Computed values

When Na₂Ba₆Ru₂V₂O₁₇ in P6₃/mmc, hexagonal is calculated with r2SCAN, the cell volume per atom is 15.2 Å³/atom. As measured, Na2Ba6Ru2V2O17 (P63/mmc) has a volume of 15.14 Å³/atom (diffraction). When Cu₂SnSe₂S in Cmc2₁, orthorhombic is calculated with r2SCAN, the elastic stiffness C11 is 108 GPa, the elastic stiffness C12 is 50.1 GPa, the elastic stiffness C13 is 37.7 GPa, the elastic stiffness C22 is 102 GPa, the elastic stiffness C23 is 39.4 GPa and the elastic stiffness C33 is 125 GPa. We ran r²SCAN+rVV10 on C₇H₁₃IO₅ in C2, monoclinic and found that its mean net atomic charge of C from Bader analysis is 0.33 e, its mean net atomic charge of H from Bader analysis is 0.27 e, its mean net atomic charge of O from Bader analysis is -1.19 e and its mean net atomic charge of I from Bader analysis is 0.07 e. We ran r2SCAN on NaIn₅S₈ in F4̄3m, cubic and found that its conduction-band density-of-states effective mass is 0.13 m₀, its conduction-band effective DOS at 300 K is 1.2e+18 cm⁻³, its energy separation to the next conduction band is 1.26 eV, its effective hole mass is 2.5 m₀, its effective hole mass for density of states calculations is 12 m₀ and its valence-band effective DOS at 300 K is 1e+21 cm⁻³. We ran r2SCAN on CsRbSrF₄ in I4mm, tetragonal and found that its occupation n_5p per Cs atom is 5.9, its occupied Cs 5p band centre relative to the VBM is -5.14 eV, its occupation n_4p per Rb atom is 6.0, its occupied Rb 4p band centre relative to the VBM is -7.76 eV, its occupation n_2p per F atom is 5.8 and its occupied F 2p band centre relative to the VBM is -0.73 eV. When Fe2Pd6Sb in Fmmm is calculated with r2SCAN, the occupation n_5p per Sb atom is 3.4 and the antimony 5p band centre (filled states only, Fermi level at zero) is -4.72 eV. When RbFe(SeO₄)₂ in P321, trigonal is calculated with r²SCAN+U, the Curie temperature T_C is 7.6 K, the mean-field ordering temperature is 16 K, the Curie–Weiss temperature is 16 K and the spin-wave bandwidth is 2.4 meV. We ran r2SCAN on La₃Ga₅SiO₁₄ in P3, trigonal and found that its occupation n_4p per Ga atom is 0.7, its occupied Ga 4p band centre relative to the VBM is -3.01 eV, its occupation n_3p per Si atom is 0.9, its occupied Si 3p band centre relative to the VBM is -4.12 eV, its occupation n_2p per O atom is 4.9 and its occupied O 2p band centre relative to the VBM is -1.97 eV. We ran r2SCAN on CaYPt₁₀ in Pmmm, orthorhombic and found that its DOS at E_F with SOC is 0.66 per eV per atom and its cohesive energy per atom with spin-orbit coupling (SOC) is 5.45 eV per atom. When TaCoNiPt in Pmmm, orthorhombic is calculated with r2SCAN, the calculated band gap is 0.00 eV. We ran r²SCAN+rVV10 on TlRuH₂Cl₈ in P1̄, triclinic and found that its maximum integrated spin magnetization within an atomic sphere is 0.73 Bohr magnetons. When Tb₃O₂(SeO₃)₂Cl in Pnma, orthorhombic is calculated with r2SCAN, the bulk modulus B is 78 GPa. When CaAu₂In in Fm3̄m, cubic is calculated with r2SCAN, the reflectance at 450 nm is 79 %, the reflectance at 550 nm is 85 %, the reflectance at 633 nm is 88 % and the reflectance at 650 nm is 88 %. We ran r2SCAN on CdAm₆Si₂S₁₄ in P3, trigonal and found that its saturation magnetisation μ_0M_s is 0.83 T and its spin polarization P at the Fermi energy is 100 %. We ran r2SCAN on Co₂PtS₄ in Fd3̄m, cubic and found that its electric field gradient V_zz at Co is -2.14 ×10²¹ V/m², its asymmetry parameter of the electric field gradient at Co is 0.00, its modulus of the cobalt nuclear quadrupole coupling e²Qq/h is 21.7 MHz, its highest ν_NQR(Co) is 4.65 MHz, its electric field gradient V_zz at Pt is 0.00 ×10²¹ V/m² and its electric field gradient V_zz at S is 5.04 ×10²¹ V/m². We ran r²SCAN+rVV10 on ZrBi4 in I-42m and found that its free-carrier plasma energy without interband screening is 3.88 eV, its lowest principal unscreened plasma frequency is 3.69 eV, its ħω of the lowest plasmon is 15.13 eV, its negative of the ratio of the real to the imaginary part of the permittivity at 633 nm is 0.10, its solar absorptance at zero transmittance is 38 % and its visible transmittance T_vis at a film thickness of 10 nm is 18 %.